Crystal	Space group	Theory	Bulk modulus [GPa]	experimental value
magnesium tungstate	No. 60	r²SCAN	124	MgWO4 (P2/c): bulk modulus 144 GPa (single crystal, high-pressure single-crystal diffraction of Macavei and Schulz)